Simulation summary

crystal	space group	case	expt.	theory	remark	average volume per atom [Å^3/atom]
Pt2TiSi	Pmc21	-	-	PET-OMAD-S (machine-learned potential)	-	14.9
Ge1 O8 Zr3	No. 121	-	volume = 10.91 Å³/atom (diffraction)	rigid-ion Morse (force field)	-	11.1
HfTiSi4	F222	-	-	PBE	-	15.2
wurtzite BeTe	-	-	-	LDA	-	21.4
Ge1 O2	No. 181	-	Ge1 O2 (P42/mnm): volume = 9.26 Å³/atom (diffraction)	PET-OMat-S (machine-learned potential)	-	16.8
Cu1 O8 Rh4 Zn1	No. 216	-	-	PET-OMAD-S (machine-learned potential)	-	10.9
NbMnN	I-4m2	-	-	MACE-MPA-0 (machine-learned potential)	-	12.4
Cd1 P2 Ru1	No. 160	-	-	SevenNet-0 (machine-learned potential)	doubtful: it relaxed to a cell whose proportions differ from the given one's by over 8%	18.3
Ge1 Si9	No. 8	+1% axial strain in the [010] direction	-	Tersoff (force field)	-	20.4
alpha-TiO	C2/m	-1% biaxial strain in the (001) plane	unstrained TiO (C2/m): volume = 10.80 Å³/atom (diffraction)	PBEsol	-	10.3
B1 AlN	-	-	AlN (P63mc): volume = 10.43 Å³/atom (diffraction)	PET-MAD-S 1.6 (machine-learned potential)	-	8.2
vacancy-ordered double perovskite Rb2SnCl6	Fm-3m	-	volume = 28.94 Å³/atom (diffraction)	PBE	-	31.7
Ge1 N4 Si2	No. 160	+3% axial strain in the [0001] direction	-	PET-OMat-S (machine-learned potential)	-	9.2
YAlO3	Pnma	+2% uniaxial strain along [001]	unstrained YAlO3 (P63/mmc): volume = 12.34 Å³/atom (diffraction)	PBEsol	-	10.2
As1 P2	No. 12	-	-	PBE+D3(BJ)	-	15.8
ScLaO3	R3c	-	ScLaO3 (Pnma): volume = 13.31 Å³/atom (diffraction)	PET-MAD-S 1.6 (machine-learned potential)	-	13.4
Ba1 Ca1 O6 Ti2	No. 44	-3% axial strain in the [100] direction	-	rigid-ion Morse (force field)	doubtful	12.0
clinoenstatite (MgSiO3)	P21/c	+1.2% uniaxial strain along [100]	unstrained MgSiO3 (P21/c): volume = 10.46 Å³/atom (diffraction)	PET-OMat-S (machine-learned potential)	-	10.8
C1 Hf1 Si1 Ti1	No. 160	-	-	SevenNet-l3i5 (machine-learned potential)	-	14.3
Ge1 O4 Sn1	No. 65	+1.5% axial strain in the [001] direction	-	PET-MAD-S 1.6 (machine-learned potential)	-	10.7
Co2 Ni1 Pt3	No. 12	-1% biaxial strain parallel to (001)	-	PET-OMat-S (machine-learned potential)	-	13.4
NaMgGa2Ge2	P3m1	-	-	PET-OMat-S (machine-learned potential)	-	20.1
berthierite (FeSb2S4)	Pnma	+1.2% biaxial strain in the (001) plane	unstrained FeSb2S4 (Pnma): volume = 21.65 Å³/atom (diffraction)	PET-OMAD-S (machine-learned potential)	-	19.2
Hf1 O6 Pb2 Ti1	No. 123	-	-	MACE-MPA-0 (machine-learned potential)	-	13.5
ZrGeO4	P4/nbm	-	ZrGeO4 (I41/a): volume = 10.41 Å³/atom (diffraction)	SevenNet-0 (machine-learned potential)	-	10.7
Ge1 Ni2 Si1	No. 31	-	-	PBEsol	-	12.5
TaGaP	P-62m	-	-	MACE-MPA-0 (machine-learned potential)	-	15.8
F4 Na1 Y1	No. 166	-	-	LDA	-	12.8
scheelite-type AgReO4	-	+2.4% biaxial strain parallel to (100)	unstrained AgReO4 (I41/a): volume = 14.18 Å³/atom (297 K, diffraction)	PET-OMAD-S (machine-learned potential)	-	13.8
Cd5 S4 Se1	No. 44	+1.2% axial strain in the [001] direction	-	PET-MAD-S 1.6 (machine-learned potential)	-	26.0
Cr4 Ge7 Mn4	No. 139	-	-	PBE	-	14.2
Cu1 Mn1 Sb1	No. 119	-4.5% axial strain in the [100] direction	-	PET-OMat-S (machine-learned potential)	-	18.7